Simulation summary

crystal & space group & system & method & remark & theoretical electronic band gap [eV] & observed \\
\hline
Hf5Fe & #12 & uniaxially strained by +1% along [001] & DFT-PBEsol & - & 0.00 & - \\
Y5Mo2O12 & #12 & - & DFT-HSE06 & - & 1.29 & - \\
SrGeF6 & #166 & - & r2SCANh & - & 7.84 & - \\
Al2ClBr5 & Pm & - & GW (G0W0 from r2SCAN) & doubtful: differences from other cells or methods may come from unequal k-meshes, smearings or other settings & 6.85 & - \\
PbMg4SSe4 & #160 & fixed PbCd4SSe4 cell & GW (G0W0 from PBEsol) & - & 2.08 & - \\
AlB4Sb3P2 & Fmm2 & - & rMGGAC & - & 0.00 & - \\
SnSSe & Pbcm & - & r2SCANh & - & 2.63 & SnSSe (alloy, P-3m1): band gap 1.59 eV (nanostructure, diffuse reflectance) \\
Hf2PtS4Te2 & P3m1 & on the lattice of Hf2ZrS4Te2 & HSE06+D3(BJ) & - & 0.00 & - \\
La3Al15Si5O37 & Cc & - & DFT-HSE06 & - & 6.10 & - \\
PbCd3S4 & Cm & - & DFT-PBEsol & doubtful: two programs disagree under PBEsol & 1.33 & - \\
Pb4GeS2Se3 & #166 & - & BEEF-vdW & - & 0.42 & - \\
TiAgGa & #194 & (0001)-plane biaxial strain: +1.5% & DFT-r2SCAN & - & 0.00 & - \\